Within r2SCAN meta-GGA, a neutral copper monovacancy (10-fold site) in orthorhombic CaCuO₂ (Cmmm, No. 65) (calculated in a cell of 32 atoms) is found to have an average nearest-neighbor outward relaxation at the defect site of 0.900 Å and a largest displacement magnitude among host-lattice atoms of 0.900 Å.
Within MACE-MPA-0 (machine-learned potential), tetragonal Ge₈Ni₃Pt₅Si₈ (I4/mmm, No. 139) is found to have an isotropic aggregate VS of 1.923 km s⁻¹ and a Debye temperature from elastic constants of 254.1 K.
Within HSE06 hybrid DFT, W4NiIr5Co6 (P1) (close pair) (remark: doubtful: the cells may be in different spin or electronic states, so their differences needn't come from the stated change) is found to have a total magnetic moment per cell of 16.27 μ_B.
Within r2SCAN meta-GGA, the (0001) rhombohedral Se₃Sn₂ surface (R-3c, No. 167) (6.5 Å thick film) is found to have an ionization potential of 5.22 eV.
The (110) surface of Fe4Pt5Ni (P4/mmm) (7.6 Å film) was studied in HSE06 hybrid DFT (remark: doubtful: the cells may be in different spin or electronic states, so their differences needn't come from the stated change), where its magnetic moment equals 1.64 μB per atom.
A slab model of the (100) surface of In₄N₅Sc (≈7-Å-thick layer, film plane {310} in the underlying cubic frame) was studied in DFT (PBEsol), where its lattice parameter along the a axis equals 4.642 Å, its b equals 7.288 Å, its mean distance to the closest neighbouring atom equals 2.166 Å and its distance between the outermost atomic planes equals 7.558 Å.
A (11-20) film of Ga3AlPSb3 (about 8 Å thick (on the ordered crystal's own axes), with As for the outermost Sb) was studied in HSE06 hybrid DFT, where its ionization potential equals 5.49 eV.
Within r2SCAN+D3(BJ), an ultrathin sheet of monoclinic GeSbSe (C2/m, No. 12) (2 monolayers) is found to have an E_vac − E_CBM of 4.32 eV.
Nb substituting for Si in Ag2ZnSiO4 (Pc) (1 in 4) was studied in r2SCAN meta-GGA, where its lattice parameter along the a axis equals 5.535 Å, its b equals 5.555 Å, its cell length c equals 8.873 Å, its average distance from the dopant site to its 4 nearest neighbors equals 1.857 Å and its volume change per atom equals 4.056 %.
Sc2Se3 (Fddd) was studied in r2SCAN meta-GGA, where its cell volume per atom equals 24.3 Å3/atom.
An ultrathin sheet of trigonal NbS₆Sn₂ (P-31m, No. 162) (2 monolayers) was studied in r2SCAN meta-GGA (remark: doubtful: the cells may differ in a second way, such as a distortion that only some of them made, so their differences needn't come from the stated change), where its electron work function equals 6.01 eV.
tetragonal AgAlSe₂ (P-4m2, No. 115) was studied in vdW-DF3-opt1, where its calculated widest gap in the density of states around EF equals 0.753 eV and its calculated occupied-unoccupied gap equals 0.753 eV. In experiments on AgAlSe2 (I-42d), the band gap is 2.55 eV.
Within PBEsol+SOC, Mo substituting for Pb in rock-salt PbSe (Fm-3m) (1 in 16) (remark: doubtful: the moment doesn't fit the electron count, so bands are partly filled on this k-mesh) is found to have a calculated occupied-unoccupied gap of 0.000 eV.
Within DFT (PBEsol), Al4Ga3B3P8As2 (Cm) (remark: doubtful: it relaxed to a cell whose proportions differ from the given one's by over 8%) is found to have an E_form of -0.25 eV/atom.
Substitutional silicon on the phosphorus site in monoclinic AsAu₂Ba₄P (P2/m, No. 10) (sublattice concentration 1/4) was studied in AM05, where its total magnetic moment per cell equals 1 μ_B and its highest spin moment of any atom equals 0.698 μ_B.
Within MGGAC, monoclinic Mo₂Re₂S₅Te₃ (Pm, No. 6) is found to have a density of states within about 0.4 eV of the Fermi energy of 0.395 states/eV per atom.
the (1 1 0) tetragonal AuHfIn surface (I4/mmm, No. 139) (7.2 Å thick film) was studied in SOGGA, where its density of states within about 0.2 eV of the Fermi energy equals 0.566 states/eV per atom.
Within DFT (PBEsol), Li substituting for Ag in Pt6AgSn (P4/mmm) (1 in 4) is found to have a density of states within about 0.4 eV of the Fermi energy of 0.815 states/eV per atom.
orthorhombic Al₃As₂Sb (Cmcm, No. 63) was studied in DFT (PBEsol), where its B0 equals 79 GPa.
the (10-10) hexagonal InLaPd surface (P-62m, No. 189) (19.7 Å thick film) was studied in optPBE-vdW, where its electron work function equals 3.06 eV.
the (0 1 0) orthorhombic C₂TiV₂ surface (Immm, No. 71) (8.0 Å thick film) was studied in r2SCAN meta-GGA, where its calculated bandgap equals 0.00 eV.
Substitutional molybdenum on the scandium site in tetragonal N₂ScZr (P4/mmm, No. 123) (sublattice concentration 1/8) was studied in PET-OMAD-S (machine-learned potential), where its substitution energy E_sub equals 3.46 eV.
the (0 0 1) B1 BrK surface (9.8 Å thick film) was studied in r2SCAN meta-GGA, where its freestanding-film absorptance A(589 nm) equals 0.000 % and its freestanding-film absorptance A(193 nm) equals 2.878 %.
Substitutional indium on the germanium site in rhombohedral GeLa₂Rh₃ (R-3m, No. 166) (sublattice concentration 1/4) was studied in HSE12, where its density of states within about 0.4 eV of the Fermi energy equals 0.359 states/eV per atom.
the (1 0 0) tetragonal Br₅ClCs₂Ti surface (I4mm, No. 107) (14.9 Å thick film) was studied in HSE06 hybrid DFT, where its calculated minimum direct energy gap equals 2.800 eV.
Within r2SCAN meta-GGA, monoclinic Cd₄MgS₂Se₄Zn (Cm, No. 8) is found to have a CBM effective mass of 0.14 mₑ.
Within HSE06 hybrid DFT, substitutional phosphorus on the oxygen site (6-fold site) in orthorhombic CoLa₂O₄ (sublattice concentration 1/16) is found to have a density of states within about 0.4 eV of the Fermi energy of 0.001 states/eV per atom and a highest spin moment of any atom of 2.643 μ_B.
The (100) surface of Mg3Rh2Zn4 (C2/m) (8.3 Å film) was studied in optB88-vdW, where its electron work function equals 3.47 eV.
Within optB88-vdW, substitutional lead on the tin site in hexagonal C₂MgSnTi₄ (P-6m2, No. 187) (sublattice concentration 1/4) is found to have a density of states within about 0.4 eV of the Fermi energy of 0.612 states/eV per atom.
A neutral Ti vacancy (site 6 of 6) in Ti6RuCu5 (P4mm) (48-atom cell) was studied in DFT (PBEsol), where its density of states within about 0.4 eV of the Fermi energy equals 0.724 states/eV per atom.
rhombohedral InScSe₂ (R3m, No. 160) was studied in DFT (PBEsol) (remark: without LO-TO splitting), where its ω_max(Γ) equals 273 cm⁻¹.
Substitutional phosphorus on the nitrogen site in trigonal CNZr₆ (P-31c, No. 163) (sublattice concentration 1/4) was studied in r2SCAN meta-GGA, where its density of states within about 0.4 eV of the Fermi energy equals 0.812 states/eV per atom.